{"compound": "w-boron nitride", "space_group": "P63mc", "method": "HSE", "calculated max. energy gap near E_F [eV]": 6.516, "calculated occupied-unoccupied gap [eV]": 6.516, "measured": "BN (hexagonal, P63/mmc): band gap = 5.97 eV (bulk)"}
{"compound": "AlGa3Co8Mn4", "space_group": "R-3m", "method": "GGA-PBEsol", "a [Å]": 3.982, "cell length c [Å]": 39.02}
{"compound": "TiGaF6", "space_group": "R-3", "method": "r²SCAN", "max. atomic spin moment m_s [μ_B]": 0.791}
{"compound": "W2V2S7Se", "space_group": "P3m1", "system": "neutral V-on-W antisite (site 2 of 2), 36-atom cell, from the pure elements", "method": "MACE-MPA-0 (machine-learned potential)", "remark": "doubtful: it includes the strain energy of another functional's geometry", "energy of formation [eV]": -0.18}
{"compound": "Tl2CaO4", "space_group": "Cmcm", "system": "neutral Tl vacancy, periodic cell with 42 atoms", "method": "HISS", "calculated occupied-unoccupied gap [eV]": 0.000, "total spin magnetic moment of the cell [μ_B]": 3, "max. atomic spin moment m_s [μ_B]": 0.889}
{"compound": "ScY5N6(010) slab", "space_group": "C2/m", "system": "t_film = 15.3 Å", "method": "PET-OMat-S+D3(BJ) (machine-learned potential)", "E_surf [J/m^2]": 2.51}
{"compound": "Sc3As2Te", "space_group": "P63/mmc", "system": "Se incorporated on the Te sublattice, 1 of 8 replaced", "method": "HSE", "density of electronic states g(E) within roughly 0.4 eV on either side of the Fermi level [states/eV per atom]": 0.240}
{"compound": "12H-cadmium diiodide", "space_group": "P-3m1", "system": "2D sheet, thickness of 3 layers", "method": "r2SCAN+D3(BJ)", "calculated minimum direct band gap [eV]": 2.905, "measured": "CdI2 (P63mc): smallest direct gap = 3.8 eV (at an unstated temperature, by optical reflectivity, on a single crystal)"}